r2SCAN+rVV10 predicts that AuSb3 (space group R-3m) has a volume per atom of 25.5 A^3/atom. When AuSb3 (Im-3m) is measured, the volume is 28.09 Å³/atom (diffraction). HSE06 predicts that YFeF5 (space group C2/c) has a computed Eg^dir of 4.35 eV. r2SCAN with spin–orbit coupling gives Y2ZnTiO6 (space group P2_1/c) a VB spin splitting of 0.00 meV, an α (VB spin splitting) of 0.00 eV Å, a spin-orbit-induced spin splitting in the conduction band of 0.00 meV and a linear spin-splitting coefficient of the conduction band of 0.00 eV Å. r2SCAN+U predicts that Zn3Mn2O7 (space group Cmc2_1) has a bulk elastic modulus of 205 GPa. r2SCAN gives NaBaP3O9·3H2O (space group P-1) a size of the Ba NMR quadrupolar coupling CQ of 21.6 MHz and a Ba NQR frequency ν_NQR (highest line) of 11.1 MHz. r2SCAN+rVV10 gives CaYTeSe (space group R3m) a Vzz(Ca) of -0.02 ×10²¹ V/m², a Vzz(Y) of -0.35 ×10²¹ V/m², an Y quadrupolar asymmetry parameter ηQ of 0.00, a Vzz(Te) of 4.44 ×10²¹ V/m², a Te quadrupolar asymmetry parameter ηQ of 0.00 and a Vzz(Se) of -1.73 ×10²¹ V/m². r2SCAN with spin–orbit coupling predicts that Ag3Cl2F (space group Cmc2_1) has a VB spin splitting of 17 meV and a spin-orbit-induced spin splitting in the conduction band of 0.00 meV. r2SCAN+rVV10 predicts that La4IrPdTe2 (space group P2/m) has a Vzz(Pd) of -1.82 ×10²¹ V/m², a Pd quadrupolar asymmetry parameter ηQ of 0.45, a size of the Pd NMR quadrupolar coupling CQ of 29.0 MHz and a Pd NQR frequency ν_NQR (highest line) of 8.38 MHz. r2SCAN predicts that Ta5VRh2 (space group P-4m2) has a volume per atom of 16.4 A^3/atom. r2SCAN predicts that NaYbP2O7 (space group P21/c) has an onset of opposite-spin states below the top of the valence band of 0.37 eV and a spin splitting between the conduction band edges of 4.77 eV. r2SCAN gives Fr3GeF7 (space group P4/mbm) a Vzz(Ge) of -0.52 ×10²¹ V/m², a Ge quadrupolar asymmetry parameter ηQ of 0.91, a size of the Ge NMR quadrupolar coupling CQ of 2.44 MHz and a Ge NQR frequency ν_NQR (highest line) of 0.379 MHz. r2SCAN predicts that Ti2Cr3Si4 (space group P2_1/c) has a computed band gap Eg of 0.00 eV.